First-principles data

crystal & symmetry & case & functional & calculated band gap [eV] & experiment \\
\hline
Pd$_{2}$SSe$_{3}$ & P2$_{1}$ & +1.5% (001) biaxial strain & rev-vdW-DF2 & 0.00 & - \\
Mg2SnSiN4 & I-4 & - & PBE & 2.02 & - \\
Mo$_{6}$S$_{8}$Y & R$\bar{3}$ & - & vdW-DF2 & 0.00 & band gap 0 eV (a metal, no gap) \\
MoN$_{3}$P & Amm2 & - & TPSS & 0.00 & - \\
L10 NiZn & P4/mmm & +1% uniaxial strain along [110] & optB88-vdW & 0.00 & - \\
beta-AlGaO$_{3}$ & - & - & PBEsol & 3.25 & AlGaO3 (alloy, R-3c): band gap 6.45 eV (film, XPS energy-loss onset) \\
V4GaS8 & F-43m & +2.4% uniaxial strain along [001] & r2SCAN & 0.00 & unstrained V4GaS8 (cubic lacunar spinel, F-43m): band gap 0.26 eV (single crystal, 300 K, infrared reflectivity) \\
AlP & - & sheet & HSE06 & 3.22 & - \\
W2MoO9 & Cmmm & -4.5% biaxial strain in the (010) plane, other dimensions held & HSE06@PBE & 1.95 & - \\
B1 InN & - & (001) plane strained biaxially by -2.25%, remaining dimensions unchanged & PBE & 0.00 & InN (phase not stated): band gap 0.7 eV (298 K, low doping, approximate) \\
GePt$_{2}$Si & Pmma & +3% (001) biaxial strain & PBE & 0.00 & - \\
Al$_{4}$PSb$_{3}$ & P$\bar{4}$3m & +3% uniaxial deformation along [111] & HSE06@PBE & 1.27 & - \\